Formula; Symmetry; System; Theory; Remark; Result; observed
Pd2BaCTe; Pmm2; V_Te^{×}, periodic cell with 30 atoms; GGA-PBEsol; -; mean density of states in a window of roughly ±0.4 eV centred on EF 0.452 states/eV per atom; -
ordered Cd0.5Zn0.5O; P-4m2; V_Zn^{×}, periodic cell with 32 atoms; HSE06; -; "calculated maximum bandgap in the neighbourhood of the Fermi energy 1.180 eV; calculated ε(lowest unoccupied) − ε(highest occupied) 0.000 eV; largest on-site spin moment 0.356 μB"; -
SnZrMn2O6; R3; -; rigid-ion Morse (force field); not the ground state; bulk modulus K 171 GPa; -
HfO2; P42/nmc; (100) surface, 5.3 Å film; PET-OMat-S (machine-learned potential); -; specific surface energy 1.76 J/m2; -
HgP4; P21/c; (010) face, 15.6 Å thick; PBE0@PBE; -; calculated minimum direct band gap 1.750 eV; -
ZrSeTe; P3m1; free-standing 2D crystal, 1 monolayer; r²SCAN; -; workfunction 4.96 eV; -
Sn2Cd2Cu4Te7S; Cm; -; PBE+D3; doubtful: it includes the strain energy of another functional's geometry; formation energy per atom -0.12 eV atom⁻¹; -
ilmenite-type LiAsO3; -; (11-20) face, 7.2 Å thick; revPBE+D3(BJ); doubtful: it includes the strain energy of another functional's geometry; specific surface energy 1.41 J/m2; -
β-FeB; -; -; rev-vdW-DF2; doubtful: it includes the strain energy of another functional's geometry; formation energy per atom -0.40 eV atom⁻¹; formation enthalpy = -71.2 kJ/mol (powder, 298 K)
CrMoN2; P-3m1; -; GGA-PBEsol; -; volume per atom 8.8 A^3/atom; -
Li2NbBiO6; R3; Mo substituting for Nb, 1 in 4; LDA+U; doubtful; "net μ_spin per cell 0.361 μB; largest on-site spin moment 0.033 μB"; -
MoW2Si6; Fmmm; H_i^{×}, periodic cell with 27 atoms; GGA-PBE; -; mean density of states in a window of roughly ±0.4 eV centred on EF 0.153 states/eV per atom; -
TaTiCN; R3m; V_Ta^{×}, 28-site supercell, all Δμ = 0 relative to the elemental phases; GGA-PBEsol; -; energy of formation 3.25 eV; -
MnFe2Ni3; P2/m; (001) surface, 12.2 Å film; LDA; doubtful: it includes the strain energy of another functional's geometry; specific surface energy 3.17 J/m2; -
MoSeTe; R3m; free-standing 2D crystal, 1 monolayer; LDA; doubtful; conduction band minimum below the vacuum level 3.60 eV; -
ordered InSb0.25As0.75; P-43m; -; GGA-PBE; -; bulk modulus K 45 GPa; -